Calculated properties

Crystal	Symmetry	System	Method	Result	expt.
TiAg	P4/nmm, No. 129	-	r2SCAN	cell volume per atom 17.3 Å^3/atom	TiAg (P4/mmm): volume = 17.17 Å³/atom (diffraction)
Be2HCl3	Cmcm, No. 63	-	r2SCAN+rVV10	cell volume per atom 20.8 Å^3/atom	-
K3NaPd2As4	Pmmn, No. 59	-	r2SCAN+rVV10	formation enthalpy -0.60 eV/atom	-
ZnSO4	I-4	gap: HSE06, wavelength: 589, thickness: 500	an independent-particle absorption spectrum (r2SCAN, shifted to HSE06's gap)	calculated absorption onset offset E_onset − Eg 0.72 eV; real refractive index (589 nm) 1.55; birefringence at 589 nm 0.009	ZnSO4 (Pnma): refractive index = 1.658 (298 K)
AgBa2SbO6	I4/m, No. 87	-	r2SCAN+rVV10	cell volume per atom 14.4 Å^3/atom	-
Na2NiScO4	P-1	double counting: following, kelvin: 600	PBEsol+DMFT at 600 K	magnetic-ion contribution to the states at the poorer edge of that gap 43 %	-
CdVF4	P21/c	-	r2SCAN+U	calculated density 4.83 g cm⁻³; ΔE vs. competing phases 32 meV atom⁻¹	-
CdSbO2F	P21/m	-	r2SCAN	magnetic moment per atom 0.00 Bohr magnetons per atom	-